When orthorhombic PdNiGe$_2$ (palladium nickel germanide) (space group Pmc2$_1$, no. 26) is calculated with DFT-PBEsol, the average volume per atom is 14.5 Å³ per atom.
When MoOS (space group P4/nmm) is calculated with PBEsol+U (remark: doubtful: it relaxed to a cell whose proportions differ from the given one's by over 8%), the average volume per atom is 14.2 Å³ per atom.
We ran PET-MAD-S 1.6 (machine-learned potential) on NaInF4 (space group R-3m) and found that its average volume per atom is 12.7 Å³ per atom.
We ran PET-OMAD-S (machine-learned potential) on InGa3O6 (space group Cm) (at 6 GPa) and found that its average volume per atom is 10.5 Å³ per atom.
We ran PET-OMAD-S (machine-learned potential) on rock-salt InN (space group Fm-3m) (started as Pmmn) and found that its average volume per atom is 12.6 Å³ per atom. Experiment gives InN (P63mc) a volume of 15.39 Å³/atom (diffraction).
We ran MEAM (force field) on 3C-silicon carbide (space group F-43m, no. 216) (-1.5% strain applied along the [001] axis) and found that its average volume per atom is 10.3 Å³ per atom. In the lab, unstrained SiC (F-43m) shows a volume of 10.35 Å³/atom (diffraction).
We ran PET-OMAD-S+D3(BJ) (machine-learned potential) on trigonal ordered ScTeCl$_{0.5}$I$_{0.5}$ (space group P3m1, no. 156) and found that its average volume per atom is 27.2 Å³ per atom.
When orthorhombic Al$_4$N$_3$As (space group Amm2, no. 38) is calculated with PET-OMAD-S (machine-learned potential), the average volume per atom is 13.1 Å³ per atom.
We ran DFT-PBEsol on tau-MnAl (space group P4/mmm) and found that its average volume per atom is 12.7 Å³ per atom.
We ran DFT-PBE on BaPbCuO3 (space group Imm2) (at 2.5 GPa) and found that its average volume per atom is 16.6 Å³ per atom.
We ran CHGNet 0.3.0 (machine-learned potential) on tetragonal ordered PbS$_{0.2}$Te$_{0.8}$ (space group I4/mmm, no. 139) (under 3 GPa) and found that its average volume per atom is 31.7 Å³ per atom.
When monoclinic BiSbTe$_3$ (space group P2/m, no. 10) (+3% strain applied along the [010] axis) is calculated with PBE+D3(BJ), the average volume per atom is 33.2 Å³ per atom.
When tetragonal Sr$_2$NiTeO$_6$ (space group I4/m, no. 87) (-1% strain applied along the [001] axis) is calculated with MACE-MPA-0 (machine-learned potential) (remark: not the ground state), the average volume per atom is 13.0 Å³ per atom. When unstrained Sr2NiTeO6 (C2/m) is measured, the volume is 12.34 Å³/atom (diffraction).
We ran PET-MAD-S 1.6 (machine-learned potential) on trigonal ordered Cd$_{0.5}$Hg$_{0.5}$S (space group P3m1, no. 156) and found that its average volume per atom is 25.8 Å³ per atom.
When monoclinic potassium chromium trifluoride is calculated with DFT-PBE, the average volume per atom is 15.2 Å³ per atom. Measurements on KCrF3 (C2/m) find a volume of 14.55 Å³/atom (diffraction).
We ran DFT-PBEsol on rhombohedral Y$_3$AlO$_6$ (yttrium aluminum oxide) (space group R3, no. 146) (+0.8% isotropic strain within the (0001) plane) and found that its average volume per atom is 12.6 Å³ per atom.